Computed values

formula; symmetry; case; theory; volume [Å³/atom]; observed
AgRuTaO5; #143; -; r2SCAN meta-GGA; 12.5; -
Fe6GaB2; Immm; -; r2SCAN meta-GGA; 10.4; -
Ti2WO7; #1; no spin; r2SCAN+rVV10; 12.5; -
gamma-MnSe; -; -; r2SCAN+rVV10; 24.6; volume = 24.70 Å³/atom (diffraction)